{"formula": "Zn2SiO4-II", "case": "(001) biaxial strain, ε = -1.5%", "experiment": "unstrained Zn2SiO4 (R-3): volume = 12.46 Å³/atom (diffraction)", "xc": "PBE", "cell volume per atom [A^3/atom]": 11.7}
{"formula": "Au3Cu", "sg": "Pm-3m", "xc": "WC", "remark": "doubtful", "DOS within ~0.2 eV of EF [states/eV per atom]": 0.332}